Simulation summary

HSE06 hybrid DFT predicts that LiYOSe in P4/nmm has a formation energy per atom of -2.56 eV atom⁻¹.

r2SCAN+rVV10 predicts that Zn$_2$BeSe$_3$ in I$\bar{4}$m2 has a calculated density of 5.07 g/cm³, a signed distance to the hull of all other phases (positive above) of 24 meV/atom and a cohesive energy of 3.40 eV atom⁻¹.

r2SCAN meta-GGA gives the (111) surface of TaV in Cmmm a γ$_{surf}$ of 2.45 J/m^2.

r2SCAN meta-GGA gives Y$_2$HgTl in Fm$\bar{3}$m a formation energy per atom of -0.53 eV atom⁻¹.

r2SCAN meta-GGA gives LaWN$_3$ in C2/c a net spin moment of 0.00 μ_B/atom.

r2SCAN meta-GGA predicts that Mg$_2$Al$_2$Te$_2$S$_3$ in P$\bar{3}$m1 has a modulus of elasticity in shear of 16 GPa and an elastic modulus of 40 GPa.

r2SCAN meta-GGA predicts that Ti$_2$MnPdSb$_2$ in R3m has a maximum local moment m$_{max}$ of 2.56 Bohr magnetons, a magnetic polarization J of 0.00 T and an abs(P(E$_F$)) of 0.00 %.

r2SCAN meta-GGA predicts that the (211) Be$_7$Cd$_8$SnGe$_{16}$P$_{32}$ surface in I$\bar{4}$ has a γ$_{surf}$ of 0.64 J/m^2.

r2SCAN+rVV10 predicts that the (041) YOsB$_4$ surface in Pbam has a WF of 4.32 eV.

r2SCAN meta-GGA gives the (101) surface of Fe8Co2Si in C2/m a WF of 3.97 eV.

derived from a search for surface states (r2SCAN) gives double perovskite Sr$_2$YSbO$_6$ (remark: may differ on a face or cut of like energy) a surface band gap as a percentage of the bulk gap at the semi-local level of 58 %.

r2SCAN meta-GGA predicts that the (0001) NaZr$_3$N$_4$ surface in R$\bar{3}$m (remark: on (0001), N next to Na, H to N) has a r2SCAN dissociative adsorption energy of NH$_3$ (adjacent fragments) of -0.74 eV.

r2SCAN+rVV10 gives Ag2CdSnSe3S in Pc a net spin moment of 0.00 μ_B/atom.

r2SCAN meta-GGA gives Zn$_2$BeO$_3$ in Cc a formation energy per atom of -2.04 eV atom⁻¹.

an estimate of Ce³⁺'s light (r2SCAN+U ΔSCF and a learned potential's force constants, scaled to measurement) gives Ba$_3$Sc$_2$F$_{12}$ in P4/mbm a predicted energy of the 5d–4f luminescence of Ce³⁺ of 4.07 eV.

r2SCAN+rVV10 gives the (111) surface of fcc Ir in Fm-3m a WF of 5.61 eV. In experiments on it, the work function is 5.76 eV (fcc, (111) face, listed as experimental).

r2SCAN meta-GGA gives Ca$_7$AgPt$_{24}$O$_{48}$ in Cmmm (remark: the magnetic order is undecided) a maximum local moment m$_{max}$ of 0.16 Bohr magnetons, a magnetic polarization J of 0.01 T and an abs(P(E$_F$)) of 70 %.

G0W0@r2SCAN gives BiScO3 in C2/c (start: r²SCAN) a minimum direct gap from r²SCAN-based G₀W₀ of 4.40 eV and a G₀W₀/r²SCAN gap difference E$_g$(direct) − E$_g$(fundamental) of 0.17 eV.

HSEsol predicts that brownmillerite Sr$_2$In$_2$O$_5$ in Ima2 has a formation energy per atom of -2.23 eV atom⁻¹.

r2SCAN+rVV10 predicts that a neutral Bi-site vacancy in BiAs in R3m has a change in net magnetic moment per vacancy of 0.54 Bohr magnetons.

r2SCAN meta-GGA gives Sc$_3$Fe$_3$InGa$_8$ in Pm$\bar{3}$m a mean formation energy of a set of vacancies of 0.96 eV.

r2SCAN+rVV10 gives Mn$_2$VO$_5$ in Pnma a bulk modulus B$_0$ of 125 GPa.

r2SCAN meta-GGA gives the (112) Ta$_4$GaB surface in P4/nbm a γ$_{surf}$ of 2.88 J/m^2.

r2SCAN meta-GGA predicts that cubic CaSiO3 perovskite in Pm-3m has a formation energy per atom of -3.08 eV atom⁻¹. Measurements on CaSiO3 (α (cyclowollastonite), P-1) find a formation enthalpy of -1628.4 kJ/mol (298.15 K).